Calculations on BaAg2Sn2 in I4/mmm (-1.5% biaxial strain in the (100) plane) with hybrid DFT (HSE06) yield a calculated band gap of 0.00 eV.
Calculations on Zn5HgMg2Se8 in P3m1 (+3% [11-20] uniaxial strain) with hybrid DFT (HSE06) yield a volume of 25.0 Å³ per atom.
Experimentally, RuSe2 (pyrite type, Pa-3) has a formation enthalpy of -161.5 kJ/mol (298 K). With DFT (r2SCAN), we obtain for RuSe2 in P42/mnm an energy of formation of -0.21 eV per atom.
Calculations on Ga3Rh2PtSc3 in P-62m with DFT (PBEsol) yield a volume of 16.6 Å³ per atom.
As measured, CdCl2 (R-3m) has a band gap of 6.4 eV (single crystal, near-normal-incidence reflectance). With rSCAN, we obtain for CdCl2 in P42/mnm a calculated smallest direct gap of 2.869 eV.
Calculations on Al2GaInSb4 in P-4m2 with DFT (PBEsol) yield a hole mass (harmonic mean over directions) of 0.085 m_e, a shear modulus (Hill average) of 26.85 GPa, a Young's modulus (Hill average) of 68.42 GPa, an elastic constant C11 of 91.81 GPa and an elastic constant C12 of 22.00 GPa.
With DFT (r2SCAN), we obtain for BaSrMg in F-43m (on the lattice of BaSrIn) a mean distance to the nearest neighbour of 3.588 Å and a mean distance from the Mg site to its 8 nearest neighbours of 3.588 Å.
Calculations on As3PSe6 in Pm (lattice fixed to that of As3PTe6) with HSE06+D3(BJ) yield a calculated smallest direct gap of 0.520 eV.
With DFT (r2SCAN), we obtain for silver aluminum selenide (AgAlSe2) in P42/m (remark: without LO-TO splitting) a top optical phonon of 437 cm⁻¹.
With PET-OMat-S (machine-learned potential), we obtain for CuMo3 in P2/m (remark: without LO-TO splitting) a top optical phonon of 226 cm⁻¹.
With DFT (r2SCAN), we obtain for NiPd4 in Immm a net moment of 0.48 μB per atom.
With TM, we obtain for beryllium selenide (BeSe) in P42/mnm a volume of 17.7 Å³ per atom.
Calculations on CaTeF6 in C2/m with DFT (PBEsol) yield a static permittivity of 6.7.
With MACE-MPA-0 (machine-learned potential), we obtain for AlZnPt2Sr in I-4m2 an energy of formation of -0.84 eV per atom.
Calculations on WErO4 in Cmmm with PBEsol+SOC (remark: doubtful) yield a net moment of 0.44 μB per atom.
Calculations on BeNaAs in P63/mmc with DFT (LDA) yield a calculated band gap of 1.31 eV.